Simulation summary

Within r2SCAN, AlB2-type TiB2 in P6/mmm (+2% biaxial strain in the (0001) plane) is found to have an average volume per atom of 8.8 Å³/atom. Measurements on unstrained TiB2 (P6/mmm) find a volume of 8.55 Å³/atom (diffraction).
graphite (C) in P63/mmc (-1% biaxial strain in the (0001) plane) was studied in GFN1-xTB (tight binding), where its average volume per atom equals 8.4 Å³/atom. Measurements on unstrained C (P63/mmc) find a volume of 8.82 Å³/atom (diffraction).
Within PET-OMat-S (machine-learned potential), zinc blende ZnS is found to have an average volume per atom of 20.2 Å³/atom. When it is measured, the volume is 19.78 Å³/atom (diffraction).
hexagonal molybdenum monophosphide ([1-100] axis strained uniaxially by +1.5%) was studied in PBEsol, where its average volume per atom equals 14.2 Å³/atom. In experiments on unstrained MoP (P-6m2), the volume is 14.35 Å³/atom (diffraction).
ordered BaTe0.75S0.25 in Pm-3m was studied in r2SCAN+D3(BJ), where its average volume per atom equals 40.9 Å³/atom.
Cs2PtI6 in Fm-3m was studied in SevenNet-0 (machine-learned potential), where its average volume per atom equals 44.8 Å³/atom. Experiment gives it a volume of 38.59 Å³/atom (diffraction).
beta-trilithium nitride in P6_3/mmc was studied in PBEsol, where its average volume per atom equals 8.4 Å³/atom. Experimentally, Li3N (P6/mmm) has a volume of 11.36 Å³/atom (diffraction).
Within PBE+D3, zinc blende gallium monoarsenide is found to have an average volume per atom of 23.2 Å³/atom. When it is measured, the volume is 22.59 Å³/atom (diffraction).